DFT (PBEsol) predicts that Al2Co6Ni3Ir [P3m1] has an average volume per atom of 11 Å³/atom.
PET-OMat-S (machine-learned potential) predicts that Cu2CdGeSe2Te2 [Fmm2] has an average volume per atom of 27 Å³/atom.
DFT (PBEsol) gives Zn2SbNi3O8 [R-3m] (remark: not the ground state) an average volume per atom of 11 Å³/atom.
MS2 gives fcc Ti an average volume per atom of 17 Å³/atom. Measurements on Ti (P63/mmc) find a volume of 17.64 Å³/atom (diffraction).
PET-OMat-S (machine-learned potential) predicts that ZnAuNi2 [P4/mmm] has an average volume per atom of 13 Å³/atom.
PET-OMat-S (machine-learned potential) gives Ni3Co6NbTi2 [R3m] an average volume per atom of 12 Å³/atom.
r2SCAN meta-GGA gives ZrCu2Cs2Te4 [C222] (-1.5% isotropic strain within the (001) plane) an average volume per atom of 34 Å³/atom.
r2SCAN meta-GGA gives In3GaAl4SbAs7 [Pm] (+3.6% biaxial strain in the (100) plane) an average volume per atom of 27 Å³/atom.
HSE06 hybrid DFT predicts that K2HfHF5 [Amm2] has an average volume per atom of 14 Å³/atom.
MACE-MPA-0 (machine-learned potential) predicts that CoBaS2O8 [R-3] has an average volume per atom of 13 Å³/atom.
EAM (force field) gives Cu3TiZr2 [P4/mmm] an average volume per atom of 16 Å³/atom.
DFT (PBEsol) gives AlZnNi4Ti2 [P-3m1] an average volume per atom of 13 Å³/atom.
rev-vdW-DF2 predicts that BiSb2Te3 [P-3m1] has an average volume per atom of 33 Å³/atom.
rVV10 predicts that C6Cl2N2S4 [P21/c] (under 4 GPa pressure) has an average volume per atom of 14 Å³/atom. Measurements on C6Cl2N2S4 (P21/c) at ambient pressure find a volume of 16.90 Å³/atom (293 K, diffraction).
PET-OMat-S (machine-learned potential) gives rock salt HgS an average volume per atom of 22 Å³/atom. In the lab, HgS (F-43m) shows a volume of 25.05 Å³/atom (diffraction).
rev-vdW-DF2 gives MgSn2O3 [Pmn21] an average volume per atom of 19 Å³/atom.
rev-vdW-DF2 predicts that NbAlF8 [Amm2] (remark: doubtful: two programs disagree under rev-vdW-DF2) has an average volume per atom of 14 Å³/atom.
r2SCAN meta-GGA predicts that Ti6O [P-31c] (+1.2% biaxial strain in the (10-10) plane) has an average volume per atom of 15 Å³/atom. Experimentally, unstrained Ti6O (P-31c) has a volume of 15.49 Å³/atom (diffraction).
DFT (PBEsol) gives MgGeAl2In2Te8 [Cm] an average volume per atom of 30 Å³/atom.
optPBE-vdW predicts that Ni4ScAs2 [P42/mnm] has an average volume per atom of 14 Å³/atom.
PET-OMAD-S (machine-learned potential) gives Ga4CuPd3La2 [P-4m2] (remark: doubtful: it relaxed to a cell whose proportions differ from the given one's by over 8%) an average volume per atom of 19 Å³/atom.
DFT (PBEsol) predicts that Ni2CoFe5 [I4/mmm] (+2% isotropic strain within the (001) plane) has an average volume per atom of 11 Å³/atom.
HSE06 hybrid DFT gives InAl2Fe9 [P-3m1] an average volume per atom of 14 Å³/atom.
DFT (PBEsol) predicts that CaPbCu4O6 [Pmm2] has an average volume per atom of 13 Å³/atom.
SevenNet-l3i5 (machine-learned potential) predicts that Ni8MoV [Pmmm] has an average volume per atom of 11 Å³/atom.
LDA+U gives Ru2GdSi2 [I4/mmm] an average volume per atom of 16 Å³/atom.
SevenNet-l3i5 (machine-learned potential) predicts that V2Nb5 [I4/mmm] (-1.2% isotropic strain within the (001) plane) has an average volume per atom of 17 Å³/atom.
r2SCAN meta-GGA predicts that RbNbO3 [P4mm] has an average volume per atom of 16 Å³/atom. In experiments on RbNbO3 (P-1), the volume is 17.27 Å³/atom (diffraction).
r2SCAN meta-GGA gives ordered Sr0.5Ca1.5Si0.5Ge0.5 [Cm] an average volume per atom of 29 Å³/atom.
HSE06 hybrid DFT predicts that IrLiS2 [P-3m1] has an average volume per atom of 16 Å³/atom.
r2SCAN meta-GGA predicts that Al3NiCo [Imm2] (-0.5% isotropic strain within the (100) plane) has an average volume per atom of 13 Å³/atom.
DFT-LDA gives Co2NbMg [Fm-3m] (remark: doubtful) an average volume per atom of 13 Å³/atom.